Calculated properties

r2SCAN predicts that W6MoN7 in P-6m2 (+3% biaxial strain in the (11-20) plane) has a mean atomic volume of 11 A^3/atom. SevenNet-0 (machine-learned potential) gives Ni2MnIn in Pm-3m, cubic a mean atomic volume of 14 A^3/atom. Experiment gives Ni2MnIn (Fm-3m) a volume of 13.96 Å³/atom (diffraction). PBE+D3(BJ) gives Bi4SSeTe4 in C2/m, monoclinic (P = 4 GPa) an a of 19.18 Å, a lattice parameter b of 4.174 Å, a unit cell dimension c of 7.226 Å, a density ρ of 8.435 g/cm^3 and an average distance from each atom to its closest neighbor of 2.975 Å. PBE gives a sheet of Pt3CuSe4 a theoretical electronic band gap of 0.0 eV. PBE gives Hf2Zr2C3N in R-3m, rhombohedral a mean atomic volume of 13 A^3/atom. HSE06@PBE gives 2H-SiGe a theoretical electronic band gap of 1.0 eV. When Si0.5Ge0.5 (alloy, amorphous) is measured, the optical gap is 1.45 eV (film, hydrogenated a-Si,Ge:H, about 50 at.% Ge, glow discharge, Tauc plot). PBE gives Ge3C in P3m1, trigonal a density of states N(E) averaged over approximately EF ± 0.2 eV of 0.151 states/eV per atom. PBE gives hcp Y (P = 8 GPa) a ρλ perpendicular to the c-axis of 11.98 10⁻¹⁶ Ω m² and a c-axis resistivity–mean free path product of 5.435 10⁻¹⁶ Ω m². revPBE predicts that NaLaSn2O6 in I-42m, tetragonal (remark: doubtful: it includes the strain energy of another functional's geometry) has a ΔHf of -1.9 eV/atom. PBEsol gives W2Mo2Ge3Si5 in Pm, monoclinic a ΔHf of -0.4 eV/atom. PET-OMat-S (machine-learned potential) predicts that HPTe3 in R-3, rhombohedral has a lowest optical phonon frequency at Γ (imaginary shown as negative) of -688.9 1/cm. PBE gives Sc3In2Ga3 in P-6m2 a density of states N(E) averaged over approximately EF ± 0.2 eV of 0.850 states/eV per atom. PBEsol predicts that CoCuGeSi in Pmc21, orthorhombic (ε_[010] = +1.2%, uniaxial) has a mean atomic volume of 13 A^3/atom. LDA gives Sr2CuO2I2 in I4/mmm, tetragonal (ε_[110] = -0.8%, uniaxial) a mean atomic volume of 21 A^3/atom. LDA gives WMoS2Se2 in P3m1, trigonal a theoretical electronic band gap of 0.7 eV. In experiments on WMoS2Se2 (alloy, P63/mmc), the optical gap is 1.74 eV (nanostructure, UV-Vis absorbance). MACE-MPA-0 (machine-learned potential) predicts that Pb4SSe3 in Pmmm, orthorhombic has a shear modulus (VRH average) of 22.21 GPa and a Hill Young's modulus EH of 57.25 GPa.